Computed values

MACE-MPA-0+D3(BJ) (machine-learned potential) gives Mo2Se3Te in Imm2 (-1.5% biaxial strain in the (010) plane) a V/N of 21.0 Å^3/atom.

PET-OMat-S (machine-learned potential) predicts that Cs2NaYCl6 in I4/mmm has a V/N of 32.4 Å^3/atom. In experiments on Cs2NaYCl6 (Fm-3m), the volume is 30.97 Å³/atom (diffraction).

DFT-PBEsol predicts that zinc-blende AlP in F-43m (under uniaxial strain of -1.5% in the [110] direction) has a V/N of 20.3 Å^3/atom.

MACE-MPA-0 (machine-learned potential) predicts that hexagonal ZnTe in P63mc (under uniaxial strain of -0.75% in the [11-20] direction) has a V/N of 29.8 Å^3/atom. When unstrained ZnTe (F-43m) is measured, the volume is 28.22 Å³/atom (diffraction).

DFT-PBE gives S in P3221 (remark: doubtful) a V/N of 34.0 Å^3/atom. Experiment gives S (Fddd) a volume of 25.76 Å³/atom (298 K, diffraction).

MACE-MPA-0 (machine-learned potential) gives NiAg3 in P4/mmm a V/N of 16.2 Å^3/atom.

optB88-vdW predicts that hcp Nb in P63/mmc has a V/N of 18.8 Å^3/atom. Experiment gives Nb (Im-3m) a volume of 18.07 Å³/atom (diffraction).

DFT-r2SCAN gives tetragonal LiAl3 in I4/mmm a V/N of 16.0 Å^3/atom.

DFT-r2SCAN predicts that monoclinic SnSi3C2Ge2 in Pm (under 10 GPa pressure) has a V/N of 14.5 Å^3/atom.

DFT-PBEsol gives NbAl in Cmmm a V/N of 16.5 Å^3/atom.

rSCAN gives rhombohedral BiFeO3 in R3c (under uniaxial strain of +2% in the [0001] direction) (remark: not the ground state) a V/N of 12.8 Å^3/atom. As measured, unstrained BiFeO3 (R3c) has a volume of 12.47 Å³/atom (295 K, diffraction).

optB86b-vdW gives WP in P63/mmc (at 2.5 GPa, started as NiAs type) a V/N of 14.4 Å^3/atom. In experiments on WP (Pnma) at ambient pressure, the volume is 14.39 Å³/atom (diffraction).

MACE-MPA-0 (machine-learned potential) predicts that tetragonal ScPbSe2I in I-4m2 has a V/N of 35.7 Å^3/atom.

SevenNet-l3i5 (machine-learned potential) gives orthorhombic TaVS5 in Pmm2 (under 9 GPa pressure) (remark: doubtful) a V/N of 18.6 Å^3/atom.

DFT (LDA) gives CoS in P63/mmc (at 7.5 GPa) a V/N of 11.2 Å^3/atom. As measured, CoS (P63/mmc) at ambient pressure has a volume of 12.66 Å³/atom (diffraction).

PET-OMat-S+D3(BJ) (machine-learned potential) predicts that trigonal MgCdZnS3 in P3m1 (+2.4% (0001) biaxial strain) has a V/N of 22.9 Å^3/atom.

PET-OMAD-S (machine-learned potential) gives tetragonal Ba3Mo2O7 in I4/mmm (-3% (110) biaxial strain) a V/N of 13.8 Å^3/atom.

MACE-MPA-0 (machine-learned potential) gives TaNb2AsO10 in Pm a V/N of 14.0 Å^3/atom.

PET-OMat-S (machine-learned potential) predicts that cubic Sn3SiC4 in P-43m (+1% (001) biaxial strain) has a V/N of 14.9 Å^3/atom.

DFT-PBEsol predicts that trigonal In3P2As in P3m1 has a V/N of 26.3 Å^3/atom.

PET-OMAD-S (machine-learned potential) gives tetragonal InGaN2 in P-4m2 (-0.5% (001) biaxial strain) a V/N of 13.3 Å^3/atom.

RPBE predicts that cubic CoZrF6 (remark: not the ground state) has a V/N of 17.4 Å^3/atom. In the lab, CoZrF6 (Fm-3m) shows a volume of 15.93 Å³/atom (diffraction).

PET-MAD-S 1.6 (machine-learned potential) gives monoclinic Ga2Se3 a V/N of 25.2 Å^3/atom. In the lab, it shows a volume of 24.56 Å³/atom (diffraction).

DFT-PBE gives orthorhombic InGaAsSb in Pmm2 a V/N of 29.8 Å^3/atom.